LDA run on MoS3 (space group P63) (remark: doubtful: the gap is so narrow that the bands may be crossed or inverted) finished: calculated band gap = 0.09 eV
WC run on Al2Sc6NO (space group Fm-3m, #225) finished: formation energy = -1.38 eV per atom
PBEsol run on HfCa6S8 (space group Fm-3m, #225) finished: static dielectric constant = 12.1
LAK run on SnSrSeTe (space group Pmm2, #25) finished: mean electron effective mass = 0.33 electron masses
SevenNet-l3i5 (machine-learned potential) run on HfMgF6 (space group Fm-3m, #225) finished: longitudinal speed of sound in a polycrystal = 5.648 km/s, transverse speed of sound in a polycrystal = 3.051 km/s, elastic Debye temperature = 401.9 K
HSE06 run on PtRh2Ir (space group I4/mmm, #139) (remark: doubtful: it includes the strain energy of another functional's geometry) finished: formation energy = -0.01 eV per atom
SOGGA11 run on NaLiCdSnTe4 (space group I-4) finished: mean electron effective mass = 0.57 electron masses
PET-OMat-S (machine-learned potential) run on AlGa2P2As (space group I-4m2, #119) (remark: without LO-TO splitting) finished: highest zone-center phonon frequency = 422 cm⁻¹
v2-sregTM run on tungsten digermanide (space group I4/mmm, #139), -0.5% uniaxial strain parallel to [110] finished: density of states within about 0.2 eV of the Fermi level = 0.245 states/eV per atom, mean Fermi velocity = 4.485 10⁵ m/s
WC run on Zn2HgSSe2 (space group Cm, #8) (remark: doubtful: it includes the strain energy of another functional's geometry) finished: formation energy = -0.54 eV per atom
r²SCAN+SOC run on AlCu2Pt (space group P2/m, #10) finished: formation energy = -0.43 eV per atom
PBEsol+U run on Zn3CaTe4 (space group Pm, #6) finished: mean electron effective mass = 0.11 electron masses
r²SCAN run on magnesium aluminum oxide spinel (space group Fd-3m, #227), -3% uniaxial strain parallel to [111] finished: volume = 9.2 Å³ per atom [expt.: unstrained MgAl2O4 (Fd-3m): volume 9.45 Å³/atom (diffraction)]
PBEsol run on YAP (yttrium monoaluminate), at 3 GPa finished: lowest optical phonon at the zone centre (negative if imaginary) = 131.3 cm⁻¹, mean electronic relative permittivity = 4.157, long-wavelength refractive index (mean over directions) = 2.039 [expt.: YAlO3 (Pnma) at ambient pressure: refractive index 1.97 (mean index); YAlO3 (orthorhombic distorted perovskite (Pbnm), Pnma) at ambient pressure: electronic permittivity 3.7 (single crystal, along c, 300 K, spectroscopic ellipsometry)]
PBEsol run on InAuAg2 (space group P4/mmm, #123) finished: elastic constant C13 = 95.83 GPa, elastic constant C33 = 134.8 GPa, elastic constant C44 = 34.13 GPa, Poisson's ratio (Hill average) = 0.399
HISS run on InCuMgTe2S (space group Cm, #8) finished: calculated band gap = 1.07 eV
r²SCAN run on Sn3Ba2O8 (space group C2/m, #12), (001)-plane biaxial strain: -0.75% (remark: without LO-TO splitting) finished: highest zone-center phonon frequency = 620 cm⁻¹
PBEsol run on ordered AlP0.25As0.5Sb0.25 (space group P-4m2, #115) finished: bulk modulus = 70 GPa
PBEsol+SOC run on CuAu2Mo (space group P4mm, #99) finished: density of states within about 0.2 eV of the Fermi level = 0.572 states/eV per atom
r²SCAN run on AlAuSr2 (space group R3m, #160), fixed Sr2PdAl cell finished: mean distance to the nearest neighbour = 2.937 Å, mean distance from the Au site to its 3 nearest neighbours = 2.530 Å
PET-MAD-S 1.6 (machine-learned potential) run on TaW2N3 (space group Cm) finished: bulk modulus = 306 GPa
LDA run on Y3MgCa2Te3Se3 (space group Cm, #8) (remark: doubtful: it includes the strain energy of another functional's geometry) finished: formation energy = -1.58 eV per atom
r²SCAN+D4 run on BiSbTe3 (space group P2/m, #10) finished: calculated band gap = 0.51 eV
PBEsol on HSE06 bands with spin–orbit coupling run on GaAlN2 (space group P4/mmm), +1% biaxial strain in the (100) plane finished: electron mobility at 300 K (mean over directions) = 959.0 cm²/(V s), electron mobility at 300 K (in the strained plane, on average) = 996.8 cm²/(V s), electron mobility at 300 K (normal to the strained plane) = 883.3 cm²/(V s) [expt.: Al0.5Ga0.5N (alloy, P63mc): electron mobility 74 cm²/(V s) (film, 4.4e+18 carriers per cm³, n-type, Si-In co-doped)]
PET-MAD-S 1.6+D3(BJ) (machine-learned potential) run on Rb2GeF4Br2 (space group I4/mmm, #139) finished: elastic constant C44 = 1.41 GPa, Poisson's ratio (Hill average) = 0.405, longitudinal speed of sound in a polycrystal = 2.610 km/s, transverse speed of sound in a polycrystal = 1.042 km/s, elastic Debye temperature = 121.3 K
MS1 run on RuNO2F6 (space group Cmmm), at 6 GPa (remark: doubtful: differences from other cells or methods may come from unequal k-meshes, smearings or other settings) finished: largest spin moment on one atom = 2.139 μB
LDA run on niobium subcarbide (space group Pnnm, #58) (remark: doubtful: it includes the strain energy of another functional's geometry) finished: formation energy = -0.54 eV per atom [expt.: Nb2C (phase not stated): formation enthalpy -195 kJ/mol (298 K)]
HSE06 run on RuTa3N4 (space group P-6m2, #187) finished: calculated band gap = 0.00 eV
r²SCAN run on Sc2La4O9 (space group P3m1, #156) finished: formation energy = -3.60 eV per atom
MACE-MPA-0 (machine-learned potential) run on TaScP (space group P4/nmm, #129) finished: volume = 17.4 Å³ per atom
PBEsol+SOC run on Cr3N (space group P-6m2, #187) finished: net magnetic moment = 0.11 μB per atom
MACE-MPA-0 (machine-learned potential) run on LaO2 (space group Amm2, #38) finished: volume = 15.7 Å³ per atom